DFT results

NaNbBr$_{3}$Cl$_{5}$ (space group P1) was studied in r2SCAN+rVV10, where its static permittivity equals 13.

K$_{2}$PbSnO$_{3}$ (space group R3m) was studied in r2SCAN meta-GGA, where its density equals 4.88 g/cm³, its energy above competing phases equals 43 meV/atom and its cohesive energy equals 3.81 eV/atom.

LiTi$_{2}$Ir$_{4}$ (space group P4/mmm) was studied in r2SCAN meta-GGA, where its net moment equals 0.0 μB per atom.

BaThO$_{3}$ (barium thorate) (space group Imma) was studied in HSE06 hybrid DFT, where its computed band gap equals 5.1 eV.

PbTa$_{2}$O$_{6}$ (lead metatantalate) (space group P-31m) was studied in the Bethe-Salpeter equation (on r2SCAN's bands), where its binding energy of the lowest singlet exciton by the Bethe-Salpeter equation equals 0.361 eV and its height of the lowest singlet exciton above the lowest triplet equals 31.8 meV.

Within r2SCAN+rVV10, Sn$_{5}$SiO$_{4}$(PO$_{4}$)$_{2}$ (space group P2$_{1}$) is found to have a computed band gap of 3.2 eV.

Li$_{2}$BaBi$_{2}$ (space group P4/nmm) was studied in r2SCAN+rVV10, where its energy of formation equals -0.8 eV per atom.

Within r2SCAN meta-GGA, Ca3Al2Ge2 (space group Immm) is found to have a volume of 25 Å³ per atom.

Ti$_{5}$GaSb$_{2}$ (space group I4/mcm) was studied in a learned potential, quasi-harmonic to first order, on a structure that the potential relaxed and DFT didn't, where its thermal expansion along c at 300 K by a learned potential equals 14.2 10⁻⁶/K.

P4O6S4 (space group R3c) was studied in r2SCAN+rVV10, where its net moment equals 0.0 μB per atom.

As$_{2}$PTe$_{3}$I$_{3}$ (space group P31m) was studied in HSE06 hybrid DFT, where its computed least direct gap equals 1.40 eV.

SrCaHg$_{2}$ (space group Fm-3m) was studied in r2SCAN meta-GGA, where its least plasma energy over polarisations equals 5.70 eV, its share of sunlight that a flat surface absorbs equals 27 %, its plasmonic quality −ε1/ε2 at 800 nm equals 1.29, its reflectance at 800 nm equals 75 %, its transmittance of daylight through a film 10 nm thick equals 50 % and its contrast of the reflectance between polarisations at 800 nm equals 0 points.

PbLuCuSe$_{3}$ (space group Cmcm) was studied in r2SCAN meta-GGA, where its density equals 8.02 g/cm³, its energy above competing phases equals -1 meV/atom and its cohesive energy equals 4.24 eV/atom. In experiments on PbLuCuSe3 (orthorhombic), the density is 8.09 g/cm³ (calculated from X-ray cell).

Sr$_{2}$Bi$_{2}$IBr (space group P4mm) was studied in r2SCAN, for the best-conducting or the mean polarisation, where its energy of the lowest plasmon for the best-conducting or the mean polarisation equals 2.70 eV.

Within r2SCAN meta-GGA, BN (boron nitride) (space group P6$_{3}$/mmc) is found to have a volume of 9 Å³ per atom. Experiment gives it a volume of 9.04 Å³/atom (diffraction).

Pd$_{4}$H$_{3}$ (space group R-3m) was studied in r2SCAN meta-GGA, where its density equals 10.48 g/cm³ and its states at Fermi level equals 0.241 per eV per atom.